* CuInAl4S8 (R3m), biaxially strained by -1% in the (11-20) plane: PBE volume 18.6 Å³ per atom
* CaMnF4 (I4/mcm), biaxially strained by -2.4% in the (001) plane: SevenNet-l3i5 (machine-learned potential) volume 12.8 Å³ per atom
* theta-tantalum nitride (P-6m2), biaxially strained by -1.5% in the (0001) plane: r²SCAN volume 10.6 Å³ per atom; vs measured: unstrained TaN (P-6m2): volume = 10.78 Å³/atom (diffraction)
* Sr2TiNbSe6 (P4/mmm): SevenNet-0 (machine-learned potential) volume 26.6 Å³ per atom
* Ni7Ru (Im-3m): PBEsol volume 11.0 Å³ per atom
* InNbCSn (P3m1), P = 0.5 GPa: MACE-MPA-0 (machine-learned potential) volume 19.9 Å³ per atom
* Ba2IrO4 (I4/mmm): LDA volume 14.5 Å³ per atom
* ScAs (scandium arsenide) (P6_3/mmc), initially NiAs-type: MACE-MPA-0 (machine-learned potential) volume 21.5 Å³ per atom; vs measured: ScAs (Fm-3m): volume = 20.39 Å³/atom (diffraction)